EAM (force field) gives α-zirconium (#194) (at a pressure of 1.5 GPa) a lowest ω_opt(Γ) (< 0 if imaginary) of 83.82 cm-1.
DFT-r2SCAN gives MoWTiC2 (#160) an electronic density of states near the Fermi level (within about 0.2 eV) of 0.662 states/eV per atom, a directionally averaged bare plasma frequency of 3.940 eV, a Drude ħω_p (ab-plane component) of 3.725 eV, a c-axis Drude plasma frequency of 4.339 eV, a direction-averaged ρλ of 10.35 10⁻¹⁶ Ω m² and a resistivity–mean free path product in the basal plane of 11.75 10⁻¹⁶ Ω m².
GW (G₀W₀@PBE) predicts that antifluorite dilithium telluride (+2.4% strain along [111], no Poisson relaxation) has a calculated lowest direct band-gap energy E_dir of 4.491 eV.
DFT-PBE predicts that Sr4SeO3 (#221) has an electron band mass of 0.48 m_0.
LAK gives zinc-blende GaSb (F-43m) a calculated bandgap energy of 0.2 eV. As measured, it has a band gap of 0.81 eV (zincblende, 4 K).
DFT (LDA) gives GeSiC2 (P-6m2) (-3% uniaxial strain along [1-100]) an electron band mass of 0.42 m_0.
DFT-PBE predicts that Al2GaPN2 (#8) has an electron band mass of 0.32 m_0.
DFT-PBEsol gives wurtzite aluminium nitride (uniaxial strain ε = +2% along [11-20]) (remark: without LO-TO splitting) a top zone-centre optical mode of 710 cm-1. Experimentally, AlN (F-43m) has a highest zone-centre phonon of 646 cm⁻¹ (film, infrared spectroscopic ellipsometry).
PET-MAD-S 1.6 (machine-learned potential) predicts that rutile tin(IV) oxide (biaxially strained by +1.5% in the (001) plane) has a volume of 12 A^3/atom. When unstrained SnO2 (P42/mnm) is measured, the volume is 11.92 Å³/atom (diffraction).
DFT-PBEsol predicts that K8Te3Se (#221) (remark: doubtful) has a hole conductivity effective mass (directional harmonic mean) of 7.845 m_0.
HSE03 gives GaB2N2P (I-4m2) (+1.2% biaxial strain in the (001) plane) a calculated lowest direct band-gap energy E_dir of 1.677 eV.
DFT-PBE predicts that Ga (elemental gallium) (#64) (uniaxial strain ε = -1% along [100]) (remark: doubtful) has an elastic strain energy of 0.326 meV per atom.
DFT-PBEsol predicts that CrB-type niobium monoboride has an electronic density of states near the Fermi level (within about 0.2 eV) of 0.239 states/eV per atom, an avg. Fermi velocity v_F of 5.717 10⁵ m/s, a directionally averaged bare plasma frequency of 4.917 eV and a direction-averaged ρλ of 13.69 10⁻¹⁶ Ω m².
DFT-PBE predicts that B1 muriate of potash has an isotropic Poisson ratio (VRH) of 0.258, an isotropic aggregate V_P of 3.888 km/s, a transverse acoustic velocity v_T in polycrystalline form of 2.221 km/s and a Debye temperature Θ_D from the average sound velocity of 229.6 K. Experiment gives KCl (Fm-3m) a Poisson's ratio of 0.277 (isotropic average of measured elastic constants), a longitudinal speed of sound of 3.945 km/s (rock salt, 295 K, Hill average from single-crystal elastic constants, ultrasonic pulse), a transverse speed of sound of 2.18 km/s (sylvite, isotropic polycrystalline average) and a Debye temperature of 230 K (low-temperature value).
DFT-PBE predicts that fluorite-type lanthanum dihydride (at a pressure of 5 GPa) has an electronic density of states near the Fermi level (within about 0.2 eV) of 0.301 states/eV per atom and an avg. Fermi velocity v_F of 5.305 10⁵ m/s.
PET-OMAD-S (machine-learned potential) predicts that PbTa2O6 (P-31m) (remark: without LO-TO splitting) has a top zone-centre optical mode of 730 cm-1.